TaNbO5 (Pm, no. 6) by GW (G0W0 from PBE) => calculated bandgap 3.23 eV
Cd2HgZnS4 (P3m1, no. 156), +1.6% biaxial strain in the (0001) plane by GW (G0W0 from PBE) => calculated bandgap 1.20 eV
YInGa4Al2N8 (Pm) by PBE0@PBE => calculated bandgap 3.29 eV
B1 cadmium sulfide by GW (G0W0 from PBE) => calculated bandgap 1.25 eV; vs experiment: CdS (phase not stated): band gap = 2.4 eV (bulk macrocrystals)
AgF (silver fluoride) (P6_3/mmc, no. 194) by WC => calculated bandgap 0.00 eV; vs experiment: AgF (Fm-3m): band gap = 2.8 eV
W2AlN (P6_3/mmc, no. 194), -3% biaxial strain in the (11-20) plane, other dimensions held by PBE => calculated bandgap 0.00 eV
ZrPt3Se8 (C2/m, no. 12), -3% uniaxial strain along [001] by PBE+D3(BJ) => calculated bandgap 0.00 eV
SnCdTe2 (C2/m, no. 12), on the lattice of SnGeTe2 by HSE03 => calculated bandgap 0.00 eV
TaW3Si3Ge (Pmm2, no. 25) by LDA => calculated bandgap 0.00 eV
TlGaSeTe (C2, no. 5) by PBE0@PBE (remark: doubtful: the k-points may have missed a band edge, or a crossing of bands) => calculated bandgap 1.23 eV
SnGeC2 (Cm, no. 8), -0.5% biaxial strain in the (001) plane by r2SCAN => calculated bandgap 2.22 eV
TaV6N7 (R-3, no. 148) by rev-vdW-DF2 => calculated bandgap 0.00 eV
GaAl5P5As (Cm, no. 8) by HSE06@PBE => calculated bandgap 2.20 eV
Hg3AsSe4I (P63mc), at 3 GPa by HSE06@PBE => calculated bandgap 1.87 eV; vs experiment: Hg3AsSe4I (P63mc): optical gap = 2.13 eV (taken as an indirect gap, at an unstated temperature, from a Tauc plot of absorption, on a single crystal)
α-germanium telluride (R3m, no. 160) by GW (G0W0 from PBE) => calculated bandgap 0.83 eV; vs experiment: band gap = 0.6 eV (distorted rock salt)
InGaS2 (P-6m2, no. 187) by GW (G0W0 from PBE) => calculated bandgap 1.88 eV